DFT results

orthorhombic Ga2AlAs3 (space group Imm2), biaxially strained by +1.5% in the (001) plane by GLLB-SC → theoretical E_gap 1.35 eV
Ba2TiNbO6 (space group P4/mmm) by DFT-PBE → N(E) within ~0.2 eV of EF 0.207 states/eV per atom
tetragonal YAlN2 (space group P4/mmm) by DFT-PBEsol → elastic stiffness coefficient c13 101.8 GPa, elastic stiffness coefficient c33 364.4 GPa, elastic stiffness coefficient c44 147.4 GPa
rhombohedral MgGePBi (space group R3m), uniaxially strained by +1.6% along [1-100], zero transverse strain by PBE+SOC (remark: doubtful) → N(E) within ~0.2 eV of EF 0.216 states/eV per atom
triclinic aluminum tantalate (space group P1), Cm configuration, 62% heteroatomic pairs by PET-MAD-S 1.6 (machine-learned potential) → mean atomic volume 12.4 Å^3/atom [measured: AlTaO4 (C2/m): volume = 11.73 Å³/atom (diffraction)]
tetragonal W3MoO12 (space group I4mm), (001)-plane biaxial strain: -3%, cell clamped out of plane by DFT-PBEsol → energy relative to the unstrained structure 43.64 meV/atom, average in-plane normal stress (+ tensile, − compressive) -16.86 GPa
rhombohedral Y2Pt2AsSb (space group R3m) by rev-vdW-DF2 → mean atomic volume 23.1 Å^3/atom
cubic Si3C5 (space group P-43m), biaxially strained by -0.75% in the (001) plane by WC → theoretical Eg (direct) 1.222 eV
hexagonal HfMoS4 (space group P-6m2), biaxially strained by -0.5% in the (0001) plane by LDA+SOC (remark: doubtful) → N(E) within ~0.2 eV of EF 0.131 states/eV per atom
WMoO6 (space group P21/m), +1% biaxial strain in the (001) plane by rev-vdW-DF2 → energy relative to the unstrained structure 2.169 meV/atom, average in-plane normal stress (+ tensile, − compressive) 2.809 GPa
4H-CdI2 (space group P63mc) by PBE+D3(BJ) → mean atomic volume 35.4 Å^3/atom [measured: CdI2 (P3m1): volume = 35.47 Å³/atom (diffraction)]
tetragonal Mg2ScNbO6 (space group P4/mmm) by DFT-r2SCAN → density ρ 3.746 g/cc, average nearest-neighbor distance 2.070 Å, length of lattice vector a 3.950 Å, c lattice constant 8.025 Å, average Mg-site bond length (4 nearest neighbors) 2.474 Å
trigonal In2Ga2S3Se (space group P3m1) by PBE+D3(BJ) → length of lattice vector a 3.765 Å, c lattice constant 16.00 Å, density ρ 4.602 g/cc, average nearest-neighbor distance 2.475 Å, shortest Ga–X distance (X in the first shell) 2.393 Å, maximum first-shell bond length around gallium 2.455 Å
monoclinic PtPdSe2S2 (space group P21) by DFT-HSE06 → theoretical Eg (direct) 1.643 eV
cubic Ni3AsF12 (space group Im-3m) by DFT-r2SCAN → magnetization M 0.31 μB/atom
LaRu3Si2 (space group P6/mmm) by LDA (VWN) → N(E) within ~0.2 eV of EF 0.915 states/eV per atom